compound; symmetry; system; functional; remark; calculated band gap [eV]; experimental value
orthorhombic SiGeO4; Cmmm; on the lattice of TiGeO4; HSE06 hybrid DFT; -; 2.89; -
orthorhombic ZnPdPtCo; Pmm2; +1% biaxial strain in the (100) plane; GGA-PBEsol; -; 0.00; -
tetragonal tin(IV) fluoride; I4/mmm; -; PBE+D3(BJ); -; 3.22; -
cubic Hf4Zn3SnO12; Im-3; -; GGA-PBEsol; -; 3.53; -
orthorhombic tridymite (silica); C2221; -; HSE06 hybrid DFT; -; 7.29; SiO2 (phase not stated): band gap 9.0 eV (indirect)
trigonal sulfur; P3221; -; GGA-PBE; -; 2.56; S (Fddd): band gap 2.65 eV (298 K)
hexagonal chromium monosilicide; P63/mmc; spins alternating (0001) planes; HSE06 hybrid DFT; -; 0.00; CrSi (P213): band gap 0 eV (metallic, no gap)
tetragonal Sc2AlLaO6; P4/mmm; -; LAK; -; 0.00; -
cubic Ge2C; Fd-3m; -; GGA-PBEsol; -; 0.00; -
KAg3Se2; C2/m; +2.4% biaxial strain in the (010) plane; GGA-PBE; -; 0.00; unstrained KAg3Se2 (C2/m): optical gap 1.0 eV (roughly, an indirect gap, at an unstated temperature, by UV–vis spectroscopy)
tetragonal bismuth; P4/nmm; at 4.5 GPa; DFT-LDA; -; 0.00; Bi (phase not stated): band gap 0.8 eV (monolayer, planar honeycomb bonded to SiC(0001), topologically nontrivial gap)
orthorhombic NbPb2ScO6; Pmm2; +0.8% uniaxial strain along [010]; r2SCAN meta-GGA; -; 2.74; unstrained NbPb2ScO6 (alloy, Pm-3m): band gap 3.2 eV (optical absorption edge)
monoclinic ZnCdO2; Cm; -; GGA-PBE; doubtful: so small a gap may close between the k-points; 0.04; -
rhombohedral Al3ScO6; R3; -; GGA-PBE; -; 5.22; -
NiZn3; Pm-3m; on the lattice of NiPt3; GGA-PBEsol; -; 0.00; -
tetragonal Ni8CO; P4/mmm; spins alternating (100) planes; GGA-PBEsol; -; 0.00; -
cubic silver tantalate; -; -; GW (G₀W₀@PBE); -; 2.65; -
monoclinic NiTaGe2Si2; C2; at 5 GPa; GGA-PBEsol; -; 0.00; -
ScAlN2; P3m1; -; PBE0; -; 5.30; -
CsSnClI2; Pmmm; -; GW (G₀W₀@PBE); -; 2.66; -
CsGa7; R-3m; +1% uniaxial strain along [0001]; DFT-LDA; -; 0.00; -
orthorhombic TaY3O7; Cmcm; at 16 GPa; SCAN; -; 3.91; -
CdHgSTe; P3m1; +2.4% uniaxial strain along [0001]; HSE06 hybrid DFT; -; 0.25; -
NaCl-type ytterbium monosulfide; -; -; HSE06 hybrid DFT; -; 0.89; band gap 1.3 eV
monoclinic Sn3HfS5Se3; Pm; on the lattice of TiSn3S5Se3; optB88-vdW; -; 0.00; -
orthorhombic zinc gallium telluride; Aem2; -; PBE+D3; -; 0.90; ZnGa2Te4 (defect chalcopyrite (uncertain)): band gap 1.35 eV (298 K)
MoTiSe3Te; -; freestanding sheet, on the lattice of WMoSe3Te; optB88-vdW; -; 0.00; -
NbPO5; P4/nmm; -2% biaxial strain in the (001) plane; HSE06@PBE; -; 5.48; -
InBAl2N4; P-42m; -; HSE06 hybrid DFT; -; 3.24; -
CdSn3O4; Pmm2; at 1.5 GPa; r2SCAN+rVV10; -; 0.00; -
GaAl2As3; I-4m2; -1% biaxial strain in the (001) plane; HSE06@PBE; -; 1.89; -
trigonal Be2HgCdTe4; P3m1; -; HSE06+D3(BJ); -; 1.47; -